Computed values

Hg5Zn3S4Se4 (Cm) / Stillinger-Weber (force field) (remark: without LO-TO splitting) / highest Γ-point phonon frequency: 418 cm⁻¹
GeS2Sb2Te2 (R3m, no. 160) / r²SCAN+rVV10 (remark: without LO-TO splitting) / highest Γ-point phonon frequency: 243 cm⁻¹
CuPt-ordered InP0.5As0.5, +3% (0001) biaxial strain / GGA-PBE (remark: without LO-TO splitting) / highest Γ-point phonon frequency: 285 cm⁻¹
rocksalt NTi (Fm-3m, no. 225), +0.75% (001) biaxial strain / PET-OMat-S (machine-learned potential) (remark: without LO-TO splitting) / highest Γ-point phonon frequency: 496 cm⁻¹
NiPtRu2Si4 (Pm, no. 6) / PET-OMat-S (machine-learned potential) (remark: without LO-TO splitting) / highest Γ-point phonon frequency: 446 cm⁻¹
CsF6NaPb2 (R3, no. 146) / SevenNet-0 (machine-learned potential) (remark: without LO-TO splitting) / highest Γ-point phonon frequency: 350 cm⁻¹
SnI2, sheet / CHGNet 0.3.0 (machine-learned potential) (remark: without LO-TO splitting) / highest Γ-point phonon frequency: 81 cm⁻¹
Se (P3_121, no. 152) / PBE+D3(BJ) (remark: without LO-TO splitting) / highest Γ-point phonon frequency: 203 cm⁻¹ [experiment: Se (trigonal, P3121): highest zone-centre phonon = 29.5 meV (A1 mode, Raman)]
IrMoPtW (Pmm2, no. 25) / GGA-PBE (remark: without LO-TO splitting) / highest Γ-point phonon frequency: 229 cm⁻¹
Cl4CoLi2 (Cmmm, no. 65), uniaxially strained by +1.6% along [100] / r²SCAN (remark: without LO-TO splitting) / highest Γ-point phonon frequency: 365 cm⁻¹
Sn3PtS7Se (R3m), -0.5% uniaxial strain along [0001] / GGA-PBEsol (remark: without LO-TO splitting) / highest Γ-point phonon frequency: 336 cm⁻¹
C2HfSi (P6_3mc, no. 186) / PET-OMat-S (machine-learned potential) (remark: without LO-TO splitting) / highest Γ-point phonon frequency: 790 cm⁻¹
MoSe2, 2D form, +0.5% uniaxial strain along the shortest lattice vector / Stillinger-Weber (force field) (remark: without LO-TO splitting) / highest Γ-point phonon frequency: 403 cm⁻¹
NbSe8W3 (P-6m2, no. 187), under biaxial strain of +3% in the (0001) plane, other dimensions fixed / GFN1-xTB (tight binding) (remark: without LO-TO splitting) / highest Γ-point phonon frequency: 295 cm⁻¹
ordered Ta0.5Nb0.5C (P3m1, no. 156) / MACE-MPA-0 (machine-learned potential) (remark: without LO-TO splitting) / highest Γ-point phonon frequency: 691 cm⁻¹
HfNbCSi (R3m) / PET-MAD-S 1.6 (machine-learned potential) (remark: without LO-TO splitting) / highest Γ-point phonon frequency: 614 cm⁻¹
Ta4WN5 (P-6m2) / PET-OMat-S (machine-learned potential) (remark: without LO-TO splitting) / highest Γ-point phonon frequency: 607 cm⁻¹
ordered Ga0.5Al0.5Sb (P-4m2, no. 115), uniaxially strained by +2% along [110] / PET-OMat-S (machine-learned potential) (remark: without LO-TO splitting) / highest Γ-point phonon frequency: 313 cm⁻¹
AsPt2SbY2 (R3m, no. 160) / GGA-PBE (remark: without LO-TO splitting) / highest Γ-point phonon frequency: 197 cm⁻¹
Ru2PtNiAl4 (R-3m) / PET-OMat-S (machine-learned potential) (remark: without LO-TO splitting) / highest Γ-point phonon frequency: 341 cm⁻¹
AgZr3 (Pm-3m, no. 221), -0.5% (001) biaxial strain / r²SCAN (remark: without LO-TO splitting) / highest Γ-point phonon frequency: 191 cm⁻¹
Sn4Te5Zn (I4/mmm, no. 139) / MACE-MPA-0 (machine-learned potential) (remark: without LO-TO splitting) / highest Γ-point phonon frequency: 125 cm⁻¹
2H-SnS2 (P-3m1), -3% uniaxial strain along [11-20], other dimensions held / PBE+D3(BJ) (remark: without LO-TO splitting) / highest Γ-point phonon frequency: 343 cm⁻¹ [experiment: unstrained SnS2 (P-3m1): highest zone-centre phonon = 339 cm⁻¹ (single crystal, room-temperature far-infrared reflectivity)]
Sn3Si5 (P-43m), +2.4% uniaxial strain along [111] / GFN1-xTB (tight binding) (remark: without LO-TO splitting) / highest Γ-point phonon frequency: 481 cm⁻¹
InAlBi2 (R-3m) / MACE-MPA-0 (machine-learned potential) (remark: without LO-TO splitting) / highest Γ-point phonon frequency: 174 cm⁻¹
Cu2GaO4Sc (P-3m1, no. 164) / SevenNet-0+D3(BJ) (machine-learned potential) (remark: without LO-TO splitting) / highest Γ-point phonon frequency: 723 cm⁻¹
otavite (CdCO3) (R-3c) / GGA-PBEsol (remark: without LO-TO splitting) / highest Γ-point phonon frequency: 1389 cm⁻¹ [experiment: highest zone-centre phonon = 1393 cm⁻¹ (powder, Raman at ambient conditions)]
ordered HgS0.5Se0.5 (P-4m2, no. 115), using the Cd2SSe cell parameters / GGA-PBEsol (remark: without LO-TO splitting) / highest Γ-point phonon frequency: 238 cm⁻¹
Ag2O3Si (Cmcm, no. 63) / GGA-PBE (remark: without LO-TO splitting) / highest Γ-point phonon frequency: 1039 cm⁻¹
hcp Au (P63/mmc), +0.8% biaxial strain in the (11-20) plane / PBE+D3 (remark: without LO-TO splitting) / highest Γ-point phonon frequency: 144 cm⁻¹
As3BGa2 (P3m1, no. 156), +2% (0001) biaxial strain / GGA-PBE (remark: without LO-TO splitting) / highest Γ-point phonon frequency: 603 cm⁻¹
O3Sc2 (R-3c, no. 167), uniaxially strained by -3% along [1-100] / GGA-PBEsol (remark: without LO-TO splitting) / highest Γ-point phonon frequency: 650 cm⁻¹ [experiment: unstrained O3Sc2 (Ia-3): highest zone-centre phonon = 669 cm⁻¹ (powder, Raman)]